Computed values

| Formula | Space group | System | Method | Result | experiment |
|---|---|---|---|---|---|
| MnPt5 | Cmmm, #65 | (010) in-plane biaxial strain of +2% | HISS | net magnetic moment μ 1.1 μ_B/atom | - |
| anatase-type ZrO2 | I41/amd | at 8 GPa | HSE06 hybrid DFT | theoretical Eg 5.7 eV | ZrO2 (P21/c) at ambient pressure: band gap 5.5 eV |